formula & space group & case & theory & work function [eV] & measured \\
\hline
CoAg2Cu & P4mm & (110) surface, 7.7 Å film & DFT (PBE) & 4.32 & - \\
CoNiGeSi & P21 & (100) surface, 9.2 Å film & DFT (PBE) & 4.66 & - \\
C & Fmmm & freestanding sheet, 2 monolayers & HSE06 hybrid DFT & 4.29 & C (graphene, P63/mmc): work function = 4.34 eV (monolayer, film) \\
HfWO4 & P4/mmm & (101) surface, 11.5 Å film & DFT (PBE) & 3.93 & - \\